Simulation summary

Within DFT-r2SCAN, NiAs-type platinum monobismuthide is found to have an average volume per atom of 23 Å^3/atom. Experimentally, PtBi (P63/mmc) has a volume of 22.13 Å³/atom (diffraction). Within rev-vdW-DF2, GeO$_{6}$Sn$_{3}$Zn$_{2}$ (P4mm) is found to have an average volume per atom of 17 Å^3/atom. Within SevenNet-0 (machine-learned potential), C$_{4}$Si$_{3}$W (P3m1) is found to have an average volume per atom of 11 Å^3/atom. Within PBE+D3(BJ), HfSSe (P3m1) is found to have an average volume per atom of 23 Å^3/atom. Within DFT-r2SCAN, wurtzite CdS (P63mc) is found to have an average volume per atom of 26 Å^3/atom. As measured, it has a volume of 25.12 Å³/atom (diffraction). Within SevenNet-0 (machine-learned potential), HfTa2V4N7 (C2/m) is found to have an average volume per atom of 10 Å^3/atom. Li$_{2}$ZrN$_{2}$ (lithium zirconium nitride) (P-3m1) was studied in SevenNet-l3i5+D3(BJ) (machine-learned potential), where its average volume per atom equals 10 Å^3/atom. PbHfO$_{3}$ (lead hafnate) (Amm2) was studied in WC, where its average volume per atom equals 14 Å^3/atom. When PbHfO3 (Pbam) is measured, the volume is 13.97 Å³/atom (diffraction). Al$_{5}$Cu$_{2}$NiRh$_{2}$ (C2/m) (+0.8% uniaxial strain along [010]) was studied in SevenNet-0 (machine-learned potential), where its average volume per atom equals 14 Å^3/atom. Within PET-OMat-S (machine-learned potential), Na2CoGeO4 (P-3m1) is found to have an average volume per atom of 13 Å^3/atom. Experiment gives Na2CoGeO4 (Pc) a volume of 13.38 Å³/atom (diffraction). Within DFT-PBE, CaO$_{6}$PbTi$_{2}$ (P4/mmm) (at 2 GPa) is found to have an average volume per atom of 12 Å^3/atom. CCsN (Amm2) was studied in DFT-r2SCAN, where its average volume per atom equals 26 Å^3/atom. Within DFT-PBE, FeSi-type ruthenium monosilicide (-0.75% uniaxial strain along [001]) is found to have an average volume per atom of 13 Å^3/atom. Within PW91, tetragonal tungsten trioxide (P4/nmm) (+0.75% uniaxial strain along [001]) is found to have an average volume per atom of 14 Å^3/atom. In the lab, unstrained WO3 (P4/nmm) shows a volume of 13.83 Å³/atom (diffraction). Within PET-OMat-S (machine-learned potential), CdSe (cadmium selenide) (P6$_{3}$/mmc) is found to have an average volume per atom of 24 Å^3/atom. As measured, CdSe (P63mc) has a volume of 28.05 Å³/atom (diffraction). scheelite-type silver pertechnetate (+1% uniaxial strain along [001]) was studied in DFT-r2SCAN, where its average volume per atom equals 14 Å^3/atom. As measured, unstrained AgTcO4 (I41/a) has a volume of 13.84 Å³/atom (100 K, diffraction). Ag2InGaSe4 (I-4) (+1.2% biaxial strain in the (110) plane) was studied in DFT-PBEsol, where its average volume per atom equals 26 Å^3/atom. Within DFT-PBEsol, CNb$_{2}$Si (P4/mmm) (-2% biaxial strain in the (001) plane) is found to have an average volume per atom of 13 Å^3/atom. Within DFT (LDA), BN (boron nitride) (P-6m2) is found to have an average volume per atom of 8 Å^3/atom. Measurements on BN (F-43m) find a volume of 5.91 Å³/atom (diffraction). AgBiO$_{7}$V$_{2}$ (C2) was studied in PET-OMAD-S (machine-learned potential), where its average volume per atom equals 15 Å^3/atom. Within PET-OMat-S+D3(BJ) (machine-learned potential), MnSe (manganese selenide) (Pmc2$_{1}$) (-3% uniaxial strain along [100]) is found to have an average volume per atom of 25 Å^3/atom. When unstrained MnSe (P63mc) is measured, the volume is 24.70 Å³/atom (diffraction). AlNiY (P-62m) was studied in PET-OMat-S (machine-learned potential), where its average volume per atom equals 18 Å^3/atom. HgZnSe2 (P3m1) was studied in Stillinger-Weber (force field), where its average volume per atom equals 25 Å^3/atom. Within EAM (force field), Al$_{2}$CuTi$_{3}$ (P2/m) (+2% biaxial strain in the (001) plane) is found to have an average volume per atom of 17 Å^3/atom.